How well do first-principles methods describe Li2V18O39 (C2/m)?

Volume. Experiment gives 11.38 Å³/atom (293 K, diffraction). Calculations give 11.32 Å³/atom with r2SCAN+U.